Computed values

delta-NbNi3 by r²SCAN+rVV10 → ΔEf -0.29 eV per atom [measured: formation enthalpy = -130 kJ/mol, or -0.33 eV per atom (give or take 0.049, by calorimetry)]
monoclinic C14H8S2 [P21/c] by r²SCAN+D3(BJ) (remark: doubtful: the cell isn't fully relaxed) → average volume per atom 10.8 A^3/atom